Calculated properties

Compound  Space group  experiment  Theory  Cell volume per atom [Å³ per atom]
indium gallium arsenide (In4GaAs5)  Imm2, no. 44  -  DFT (PBEsol)  27.1
GeSe2  Fdd2, no. 43  -  PET-OMat-S (machine-learned potential)  34.1
Mg3Zn3Al4N8  C2  -  DFT (r2SCAN)  11.2
La-Ac compound LaAc  P4/mmm, no. 123  -  r2SCAN+rVV10  40.0
tantalum niobium phosphide (TaNbP2)  Pc, no. 7  -  DFT (PBEsol)  15.5
Sn2SeTe  R-3m, no. 166  -  DFT (PBEsol)  28.6
rutile VO2  P42/mnm  volume = 9.77 Å³/atom (diffraction)  AM05  9.6
ScCu3In2O6  C2/m  -  DFT (PBEsol)  13.3
MoSTe  R3m  -  DFT (LDA)  19.8
RuNbO4  Cmmm  -  SevenNet-0 (machine-learned potential)  11.6
aluminum gallium phosphide (AlGaP2)  P-4m2, no. 115  -  PBE+D3(BJ)  20.5
MgCdGe2P4  I-4, no. 82  -  DFT (PBEsol)  22.0
KScNb2O6  P4/mmm  -  DFT (r2SCAN)  12.6
MgMn6Ge6  P6/mmm  -  DFT (PBEsol)  13.6
Ta5As4  I4/m  volume = 18.29 Å³/atom (diffraction)  PET-OMat-S (machine-learned potential)  18.7
P-AuBr  -  volume = 28.02 Å³/atom (diffraction)  PBE+D3(BJ)  27.3
Li2TaSbO6  R-3  -  MACE-MPA-0+D3(BJ) (machine-learned potential)  10.6
copper gold telluride (CuAuTe)  Cmcm, no. 63  -  DFT (PBEsol)  21.7
tantalum niobium sulfide (TaNbS4)  P2/m, no. 10  -  optB88-vdW  19.7
CaMgMn3O8  Cm  -  DFT (PBEsol)  10.7
AlGaSb2  Pmn21  -  DFT (PBE)  30.1
FeCoNi2  Pmmm  -  DFT (PBEsol)  10.6
indium gallium phosphide (InGa2P3)  I-4m2, no. 119  -  PET-OMAD-S (machine-learned potential)  21.8
Ru  Fm-3m  Ru (P63/mmc): volume = 13.55 Å³/atom (diffraction)  PET-MAD-S 1.6 (machine-learned potential)  13.6